DFT results

Formula  Symmetry  Case  Functional  Remark  Result  observed
As<sub>2</sub>In<sub>3</sub>Sb  #36  -  r²SCAN  -  E<sub>f</sub> -0.32 eV atom⁻¹  -
AgAl<sub>3</sub>Ta<sub>2</sub>  #194  (10-10) surface, 13.4 Å film  GGA-PBEsol  -  DOS near E<sub>F</sub> (about ±0.2 eV) 0.383 states/eV per atom  -
CsMgTlCl6  P312  -  r2SCAN+SOC  doubtful: it includes the strain energy of another functional's geometry  E<sub>f</sub> -1.64 eV atom⁻¹  -
BrHIY  -  neutral Y vacancy in a sheet, 36-atom cell  r2SCAN+rVV10  doubtful: differences from other cells or methods may come from unequal k-meshes, smearings or other settings  largest local spin magnetic moment μ<sub>spin</sub> 0.478 μB  -
Zr2V2C3N  C2/m  -  PBEsol+DMFT  -  largest persistent d-electron local moment in the paramagnet 0.163 μB; largest instantaneous d-shell magnetic moment 1.761 μB; mass enhancement m*/m 1.220  -
N<sub>2</sub>PbS<sub>2</sub>  #19  neutral Pb vacancy, 40-atom cell, from the pure elements  HSE06  doubtful: it includes the strain energy of another functional's geometry  E<sub>f</sub> 3.12 eV  -
InNbV<sub>4</sub>  #216  neutral vanadium on the Nb site, 24-atom cell  GGA-PBEsol  -  DOS near E<sub>F</sub> (about ±0.4 eV) 1.263 states/eV per atom  -
Ba<sub>2</sub>SeTe  #59  (001) surface, 9.6 Å film  HSE06  -  CBM depth below vacuum 2.33 eV  -
Cd3Hg2SeTe4  R3m  (11-20) surface, 4.5 Å film  GGA-PBEsol  -  surface formation energy 0.19 J m⁻²  -
Li<sub>2</sub>S<sub>3</sub>Te  #14  (001) surface, 7.7 Å film  rMS-RPBEl  doubtful: it includes the strain energy of another functional's geometry  surface formation energy 0.07 J m⁻²  -
O<sub>4</sub>RbRe  #88  (001) surface, 13.0 Å film  AM05  -  surface formation energy 0.12 J m⁻²  -
Co<sub>3</sub>CuNi<sub>3</sub>  #176  neutral Ni on the Cu site, 28-atom cell  HSE06  -  DOS near E<sub>F</sub> (about ±0.4 eV) 0.299 states/eV per atom; spin polarisation near the Fermi level -30.19 %; total spin magnetic moment of the cell 33.98 μB; largest local spin magnetic moment μ<sub>spin</sub> 2.156 μB  -
NaCl-type AmP  -  -  GGA-PBEsol  -  mean atomic volume 22.3 Å³ per atom  volume = 23.29 Å³/atom (diffraction)
ZrGa2Al  I-4m2  neutral Zr vacancy, 36-atom cell  LDA  -  DOS near E<sub>F</sub> (about ±0.4 eV) 0.344 states/eV per atom  -
Pt<sub>3</sub>Si<sub>2</sub>Sr  #191  -  GGA-PBEsol  -  elastic tensor component C<sub>33</sub> 326.7 GPa; elastic tensor component C<sub>44</sub> 62.49 GPa; Poisson's ratio from the Hill-averaged bulk and shear moduli 0.342  -
AlAs<sub>6</sub>Ga<sub>2</sub>In<sub>3</sub>  #6  Bi dopant on an As site (site 4 of 6), 1 in 24  r²SCAN  -  lattice constant a 7.244 Å; b-axis length 4.180 Å; cell parameter along the c axis 10.27 Å; average of the 4 shortest interatomic distances from the doping site 2.752 Å; per-atom volume change ΔV/V<sub>0</sub> 1.362 %  -
CuPS  #62  (010) surface, 3.5 Å film  LDA  -  ionization potential 5.38 eV  -
AuK<sub>2</sub>Na<sub>3</sub>O<sub>4</sub>  #12  neutral K vacancy, 30-atom cell, from the pure elements  vdW-DF2  doubtful: it includes the strain energy of another functional's geometry  E<sub>f</sub> 2.33 eV  -
WMo9  P4/mmm  -  r²SCAN  -  mean atomic volume 15.7 Å³ per atom  -
B<sub>2</sub>Hf<sub>3</sub>Ir<sub>5</sub>  #127  Pd dopant on an Ir site (12-fold site), 5% Pd  v2-sregTM  -  DOS near E<sub>F</sub> (about ±0.4 eV) 0.342 states/eV per atom  -
Ni3Sb  Pm-3n  Bi substituting for Sb, 1 in 8  GGA-PBEsol  -  substitution energy E<sub>sub</sub> 1.14 eV  -
Mo<sub>2</sub>Se<sub>4</sub>Te<sub>2</sub>W  -  S dopant on a Se site (site 2 of 4) in a sheet, 1 in 12  GGA-PBEsol  doubtful  CBM depth below vacuum 3.94 eV  -
CuKTe  #194  -  mBEEF  doubtful: it includes the strain energy of another functional's geometry  E<sub>f</sub> -0.72 eV atom⁻¹  -
CoPd<sub>7</sub>  #12  Ru dopant on a Co site, 1 in 4  r²SCAN  -  DOS near E<sub>F</sub> (about ±0.4 eV) 1.030 states/eV per atom; spin polarisation near the Fermi level -30.72 %; total spin magnetic moment of the cell 19.22 μB; largest local spin magnetic moment μ<sub>spin</sub> 2.376 μB  -